First-principles data

1. Be1 Li2 N8 Si5 (P1): r2SCAN net spin moment 0.0 Bohr magnetons per atom
2. Rh8 Ru1 (I4/mmm): r2SCAN net spin moment 0.0 Bohr magnetons per atom
3. dyscrasite (Ag3Sb) (Pmm2): PBE mean atomic volume 20 Å^3/atom; vs measured: volume = 18.93 Å³/atom (diffraction)
4. trirutile zinc tantalate: r2SCAN bulk modulus B_0 207 GPa
5. B2 Co2 Ni1 Zr1 (Cmmm): r2SCAN bulk modulus B_0 255 GPa
6. nickel tetrachloroaluminate (NiAl2Cl8) (C2/m): r²SCAN+rVV10 (remark: the magnetic order is undecided) maximum on-site magnetic moment 1.61 μ_B, net magnetization 0.00 T, FM stabilisation energy against the most favourable competing order 0.0 meV per magnetic atom
7. Bi4 Cs2 S7 (C2/m): r2SCAN calculated density 5.57 g/cm³, energy above the lowest-energy combination of other phases 49 meV/atom, atomization energy per atom 3.10 eV atom⁻¹
8. Cu3 Ga1 Rb2 Te4 (C222): HSEsol ΔH_f -0.6 eV atom⁻¹
9. Fe1 O3 Rh1 (P6_3/mmc): r²SCAN+U calculated density 6.43 g/cm³, energy above the lowest-energy combination of other phases 15 meV/atom
10. Ge1 Ni2 Sc2 Te1 (R-3m): r2SCAN ΔH_f -0.8 eV atom⁻¹
11. Cu1 F8 Mn2 Na1 (P2): r2SCAN ΔH_f -2.7 eV atom⁻¹
12. In2 Mn1 Ni1 O6 (P2_1/c): r²SCAN+U maximum on-site magnetic moment 2.74 μ_B, net magnetization 0.56 T, FM stabilisation energy against the most favourable competing order 4 meV per magnetic atom; vs measured: ordered moment = 3 μB (for Mn, 1.5 K, neutron powder diffraction)
13. Be1 Mo1 N2 (Pnnm): HSE06 calculated min. direct gap 2.36 eV
14. As6 Re3 Si1 (Fmm2): r²SCAN+rVV10 ΔH_f -0.2 eV atom⁻¹
15. Cs3MnO4 (P21/m): r²SCAN+U ΔH_f -1.8 eV atom⁻¹
16. Ag2 B1 S4 Y1 (I-42m): r2SCAN net spin moment 0.0 Bohr magnetons per atom